{"compound": "Hf2TiCN2", "space_group": "P3m1", "method": "r²SCAN", "lattice constant a [Å]": 3.174, "lattice constant c [Å]": 7.695}
{"compound": "GeSiO4", "space_group": "P21212", "system": "Ga on the Ge site (GaGe), 1/4 substitution", "method": "GGA-PBE", "lattice constant a [Å]": 4.228, "lattice constant b [Å]": 4.705, "lattice constant c [Å]": 5.307, "mean distance from the doped site to its 6 nearest neighbours [Å]": 1.969, "change in volume per atom [%]": 1.267}
{"compound": "B1 scandium nitride", "method": "r²SCAN", "lattice constant a [Å]": 4.498, "density [g/cm³]": 4.303, "mean distance to the nearest neighbour [Å]": 2.249, "mean distance from Sc to its 6 nearest neighbours [Å]": 2.249, "measured": "a = 4.51 Å (rock-salt), density 4.21 g/cm³ (cubic, theoretical density)"}
{"compound": "chalcopyrite lithium gallium telluride", "space_group": "I-42d", "method": "GGA-PBEsol", "lattice constant a [Å]": 6.332, "lattice constant c [Å]": 11.75, "density [g/cm³]": 4.678, "mean distance to the nearest neighbour [Å]": 2.651, "mean distance from Li to its 4 nearest neighbours [Å]": 2.734, "measured": "a = 6.338, c = 11.701 Å (chalcopyrite, 300 K, powder XRD)"}
{"compound": "CaHgP", "space_group": "P-62m", "method": "GGA-PBE", "lattice constant a [Å]": 7.587, "lattice constant c [Å]": 4.184, "density [g/cm³]": 6.487, "mean distance to the nearest neighbour [Å]": 2.923, "mean distance from P to its 9 nearest neighbours [Å]": 2.997}
{"compound": "BaMg4Si3", "space_group": "P4/mmm", "method": "GGA-PBE", "lattice constant a [Å]": 4.626, "lattice constant c [Å]": 8.605, "measured": "a = 4.612 Å"}
{"compound": "diamond (carbon)", "system": "substitutional N (NC), 1.85% N substitution", "method": "GGA-PBEsol", "lattice constant a [Å]": 3.558, "mean distance from the doped site to its 4 nearest neighbours [Å]": 1.589, "change in volume per atom [%]": 0.316}
{"compound": "Ni2CuAl3", "space_group": "P4mm", "system": "Mn on the Ni site (MnNi) (next to 9 Al, 1 Cu and 4 Ni), 1/8 substitution", "method": "GGA-PBEsol", "lattice constant a [Å]": 3.000, "lattice constant c [Å]": 8.236, "mean distance from the doped site to its 14 nearest neighbours [Å]": 2.697, "change in volume per atom [%]": 0.066}
{"compound": "CdHgSe2", "space_group": "P1", "method": "GGA-PBEsol", "lattice constant a [Å]": 4.325, "lattice constant b [Å]": 7.479, "lattice constant c [Å]": 11.41}
{"compound": "YScSi2O7", "space_group": "C2", "system": "N on the O site (NO) (site 4 of 4), 4.76% N substitution", "method": "GGA-PBEsol", "lattice constant a [Å]": 6.672, "lattice constant b [Å]": 8.731, "lattice constant c [Å]": 4.715, "mean distance from the doped site to its nearest neighbour [Å]": 1.707, "change in volume per atom [%]": 0.915}
{"compound": "KAgGeF6", "space_group": "F-43m", "system": "In on the Ge site (InGe), 1/4 substitution", "method": "GGA-PBE", "lattice constant a [Å]": 8.596, "mean distance from the doped site to its 6 nearest neighbours [Å]": 2.096, "change in volume per atom [%]": 0.487}
{"compound": "Ti2Sn2MoSe10", "space_group": "C2", "method": "rev-vdW-DF2", "lattice constant a [Å]": 6.348, "lattice constant b [Å]": 18.63, "lattice constant c [Å]": 5.902, "density [g/cm³]": 5.800, "mean distance to the nearest neighbour [Å]": 2.583, "β of the conventional cell [°]": 90.53}
{"compound": "MgIn2Se4 (magnesium indium selenide)", "space_group": "R-3m", "method": "rev-vdW-DF2", "lattice constant a [Å]": 4.098, "lattice constant c [Å]": 39.86, "density [g/cm³]": 4.898, "mean distance to the nearest neighbour [Å]": 2.597, "mean spacing of the layers [Å]": 13.29, "measured": "a = 4.03, c = 39.7 Å"}
{"compound": "Ta3Ga2", "space_group": "P4/mbm", "system": "Si on the Ga site (SiGa), 12.5% Si substitution", "method": "GGA-PBE", "lattice constant a [Å]": 6.876, "lattice constant c [Å]": 3.519, "mean distance from the doped site to its 9 nearest neighbours [Å]": 2.640, "change in volume per atom [%]": -0.706}
{"compound": "Heusler Co2MnGa", "system": "Zn on the Ga site (ZnGa), 1/8 substitution", "method": "GGA-PBE", "lattice constant a [Å]": 5.713, "mean distance from the doped site to its 8 nearest neighbours [Å]": 2.486, "change in volume per atom [%]": -0.166}
{"compound": "Ge3H", "system": "sheet", "method": "GGA-PBEsol", "lattice constant a [Å]": 4.021, "height between the outermost atoms [Å]": 10.41}
{"compound": "TaNbO5", "space_group": "Cm", "method": "GGA-PBE", "lattice constant a [Å]": 13.05, "lattice constant b [Å]": 3.860, "lattice constant c [Å]": 3.952, "density [g/cm³]": 5.904, "mean distance to the nearest neighbour [Å]": 1.886, "mean distance from Ta to its 6 nearest neighbours [Å]": 2.010}
{"compound": "IrNi3GeSi3", "space_group": "Pm", "system": "Ga on the Si site (GaSi) (next to 2 Ge, 1 Ir and 5 Ni), 1/12 substitution", "method": "GGA-PBEsol", "lattice constant a [Å]": 5.263, "lattice constant b [Å]": 3.359, "lattice constant c [Å]": 5.816, "mean distance from the doped site to its 8 nearest neighbours [Å]": 2.539, "change in volume per atom [%]": 0.452}
{"compound": "wurtzite silicon carbide", "method": "GGA-PBE", "lattice constant a [Å]": 3.092, "lattice constant c [Å]": 5.074, "density [g/cm³]": 3.170, "mean distance to the nearest neighbour [Å]": 1.893, "mean distance from C to its 4 nearest neighbours [Å]": 1.897, "measured": "a = 3.08, c = 5.05 Å (2H (wurtzite)), density 3.2 g/cm³ (2H wurtzite, single crystal, X-ray density, X-ray diffraction)"}
{"compound": "L10 PdPt", "method": "GGA-PBEsol", "lattice constant a [Å]": 2.754, "lattice constant c [Å]": 3.888, "density [g/cm³]": 16.98, "mean distance to the nearest neighbour [Å]": 2.752, "shortest distance between two atoms [Å]": 2.752}
{"compound": "Si5C4Ge", "space_group": "Cm", "method": "r²SCAN", "lattice constant a [Å]": 10.78, "lattice constant b [Å]": 3.163, "lattice constant c [Å]": 8.008}
{"compound": "tetragonal hafnium oxide", "method": "GGA-PBEsol", "lattice constant a [Å]": 3.570, "lattice constant c [Å]": 5.141, "density [g/cm³]": 10.67, "mean distance to the nearest neighbour [Å]": 2.076, "shortest distance between two atoms [Å]": 2.076, "measured": "HfO2 (phase not stated): density 10.108 g/cm³ (X-ray diffraction)"}
{"compound": "AuSb2 (gold diantimonide)", "space_group": "Pa-3", "system": "P on the Sb site (PSb), 1/16 substitution", "method": "r²SCAN", "lattice constant a [Å]": 6.688, "mean distance from the doped site to its 4 nearest neighbours [Å]": 2.604, "change in volume per atom [%]": -1.902}
{"compound": "alpha-antimony telluride", "system": "Bi on the Te site (BiTe) (3-fold site), 1/21 substitution", "method": "r2SCAN+D3(BJ)", "lattice constant a [Å]": 4.278, "mean distance from the doped site to its 3 nearest neighbours [Å]": 3.034, "change in volume per atom [%]": -0.949}